epsilon-InSe, free-standing 2D crystal, 1 layer thick by DFT-LDA → electron affinity (EA) 4.63 eV [measured: InSe (layered, R3m): electron affinity = 4.45 eV (few layers)]
CaMgNiGe₂ [I4̄m2], neutral nickel vacancy (VNi), 25-atom host supercell by DFT (PBEsol) → N(E) within ~0.4 eV of EF 0.431 states/eV per atom
GaIn3P3As [Pm] by DFT (r2SCAN) → volume per atom 25.0 Å^3/atom
Ta2V3Co [R-3m], neutral N interstitial, 24-atom cell, from the pure elements by PET-OMat-S (machine-learned potential) → E_form -0.27 eV
ScAl₂N₃ [P3m1], neutral scandium-on-aluminum antisite (ScAl) (site 3 of 4), pure-element reservoirs, 48-atom supercell by rev-vdW-DF2 (remark: doubtful: it includes the strain energy of another functional's geometry) → E_form -0.22 eV
LaSbO4 [C2/c], (001) surface, 8.2 Å film by hybrid DFT (HSE06) → surface energy 1.06 J/m^2
FePt₅Zn₄ [P4/mmm] by MACE-MPA-0 (machine-learned potential) → K0 182 GPa
POF [P21] by r²SCAN+D4 → calculated largest gap near EF 4.371 eV, calculated ε(lowest unoccupied) − ε(highest occupied) 4.371 eV
Re₂SSeTe₂ [P1̄] by rVV10 (remark: doubtful) → me* 1.39 m₀
Sc2AlSi2 [P4/mbm], (100) surface, 9.8 Å film by BLYP → electron work function 2.80 eV
VPt3Zn2, (110) film, about 8 Å thick ({110} on the underlying tetragonal axes), with Au for the outermost Pt by DFT (r2SCAN) → magnetization M 0.38 μ_B/atom
Pd₉Ni₂Te [P4/mmm], neutral tellurium-on-palladium antisite (TePd) (site 4 of 4), pure-element reservoirs, 24-atom supercell by MACE-MPA-0 (machine-learned potential) → E_form -0.70 eV